At the r²SCAN level, orthorhombic La3Zn3Si2 (space group Cmcm, no. 63) shows an absorption of a small sphere in water (400 to 700 nm) of 17 μm²/μm³ and an absorption of a small sphere in water (700 to 1350 nm) of 5.7 μm²/μm³.
According to r²SCAN+rVV10, triclinic C6H3B3F9K3 (space group P-1, no. 2) has a bulk over shear modulus of 2.65, a longitudinal sound speed of 3.86 km/s, a transverse sound speed of 1.93 km/s, a mean sound speed of 2.17 km/s, a Debye temperature of 277 K and a minimum lattice thermal conductivity of 0.79 W/(m K).
In experiments on CeFe9Si4 (I4/mcm), the band gap is 0 eV (metallic, no gap). According to r²SCAN, tetragonal CeFe9Si4 (space group I4/mcm, no. 140) has a calculated band gap of 0.00 eV.
At the r²SCAN level, tetragonal La2Pd3ZnSb4 (space group P-4m2, no. 115) shows an interband ε2 (0.5 eV) of 52, an interband ε2 (0.75 eV) of 25, an interband ε2 (1 eV) of 19, an interband ε2 (1.25 eV) of 20, an interband ε2 (1.5 eV) of 20 and an interband ε2 (2 eV) of 20.
At the r²SCAN shifted to the HSE06 gap + spin-orbit coupling level, tetragonal K2RaSnPo4 (space group I-42m, no. 121) shows a calculated onset above band gap of 0.29 eV, an onset of direct absorption at 10 per μm of 1.64 eV, a direct absorption at 589 nm of 22 per μm and an efficiency of an ideal solar cell 0.5 μm thick by direct absorption of 21.0 %.
At the r²SCAN level, tetragonal Pd6GeSb (space group P4/mmm, no. 123) shows an electrons per atom (filled shells, Sb 5s) of 1.6, a band centre from the Fermi level (filled shells, Sb 5s) of -10.15 eV, an electrons per atom (filled shells, Sb 5p) of 3.0 and a band centre from the Fermi level (filled shells, Sb 5p) of -5.19 eV.
At the HSE level, monoclinic FrEuW2O8 (space group C2/c, no. 15) shows a sizes of the largest moments within atomic spheres (Eu) of 5.91 μB.
At the r²SCAN+rVV10 level, Fr4AlSbCl12 (space group P4/mmm) shows an electrons per atom (filled shells, Al 3p) of 1.6, an electrons per atom (filled shells, Sb 5s) of 1.3, a band centre from the valence band top (filled shells, Sb 5s) of -11.36 eV, an electrons per atom (filled shells, Sb 5p) of 2.2, an electrons per atom (filled shells, Cl 3p) of 5.5 and a band centre from the valence band top (filled shells, Cl 3p) of -1.94 eV.
At the r²SCAN+U level, HgMnTeO6 (space group P312) shows a nearest neighbours (Mn–O) of 1.91 Å, a nearest neighbours (Te–O) of 1.93 Å and a nearest neighbours (Hg–O) of 2.37 Å.
According to r²SCAN, tetragonal VGeSb (space group P4/nmm, no. 129) has a states at Fermi level with spin-orbit coupling of 0.26 per eV per atom.
At the r²SCAN shifted to the HSE06 gap level, Li2Cu2IrO6 (space group C2/m) shows a refractive index at 589 nm (at 26° from a) of 4.01, a refractive index at 589 nm (at 52° from c) of 2.93 and a refractive index at 589 nm (along b) of 6.12.
According to r²SCAN, tetragonal Sc3Co2Pt (space group P4/mmm, no. 123) has an electrons per atom (filled shells, Sc 3d) of 1.9, a band centre from the Fermi level (filled shells, Sc 3d) of -2.06 eV, an electrons per atom (filled shells, Co 3d) of 7.9, a band centre from the Fermi level (filled shells, Co 3d) of -1.83 eV, an electrons per atom (filled shells, Pt 5d) of 9.0 and a band centre from the Fermi level (filled shells, Pt 5d) of -3.84 eV.